Calculated properties

1. Bi<sub>2</sub>Cs<sub>3</sub>I<sub>6</sub>Cl<sub>3</sub> (P-3m1): r2SCAN+rVV10 bulk modulus K 17 GPa
2. hexagonal CsMnF3 (P63/mmc), gap: HSE06, wavelength: 589, thickness: 500: r2SCAN+U calculated Kane energy at the minimum direct band gap 0.04 eV
3. V<sub>2</sub>Ti<sub>2</sub>C<sub>3</sub> (C2/m): DFT-r2SCAN volume per atom 10.8 Å^3/atom
4. ordered Mg<sub>0.4</sub>Cd<sub>0.6</sub>S (I-4m2): the study of doping limits (r2SCAN+rVV10, against HSE06's band edges) n-type pinning energy below the CBM -0.47 eV, p-type Fermi-level pinning energy above the valence-band maximum 0.21 eV, larger of the n-type and p-type doping limits 0.21 eV
5. Zr<sub>3</sub>ScSb<sub>2</sub> (P4mm): DFT-r2SCAN volume per atom 22.9 Å^3/atom
6. GaInAg<sub>2</sub>O<sub>4</sub> (P2/m): DFT-r2SCAN density ρ 7.23 g cm⁻³, energy relative to competing phases 27 meV/atom, cohesive energy 4.08 eV per atom
7. Mn<sub>2</sub>P<sub>5</sub>O<sub>16</sub> (P2/c): DFT-r2SCAN volume per atom 13.3 Å^3/atom
8. Zr<sub>16</sub>B (P-3m1), spin-unpolarized: DFT-r2SCAN ΔE<sub>f</sub> -0.03 eV per atom
9. CrB-type PdZr, (110) surface: DFT-r2SCAN surface formation energy 1.82 J/m²
10. Pd<sub>5</sub>Se<sub>8</sub> (F-43m), (211) surface: DFT-r2SCAN surface formation energy 0.47 J/m²
11. Sn<sub>3</sub>Zn<sub>3</sub>Cu<sub>6</sub>Se<sub>4</sub>S<sub>8</sub> (Cm), Ru<sub>Cu</sub>: the study of a defect (r2SCAN, along one configuration coordinate) full width at half height of the defect luminescence band at 300 K 0.16 eV
12. ZnBeSi2N4 (I-4): G₀W₀@r2SCAN calculated G₀W₀ quasiparticle band gap 5.47 eV
13. rhombohedral Fe<sub>17</sub>Y<sub>2</sub> (R-3m): DFT-r2SCAN magnetization M 2.26 Bohr magnetons per atom [measured: saturation moment per atom = 1.79 μB (Th2Zn17 type)]
14. pyrite-type MgF<sub>2</sub>: DFT-r2SCAN volume per atom 10.0 Å^3/atom [measured: MgF2 (P42/mnm): volume = 10.88 Å³/atom (diffraction)]
15. Al<sub>8</sub>TiC<sub>7</sub> (R-3m): DFT-HSE06 calculated smallest valence-to-conduction band separation at the same k-point 0.96 eV, density ρ 3.22 g cm⁻³, energy relative to competing phases 44 meV/atom
16. AlInO<sub>3</sub> (R-3): DFT-r2SCAN density ρ 6.00 g cm⁻³, energy relative to competing phases 60 meV/atom, cohesive energy 5.42 eV per atom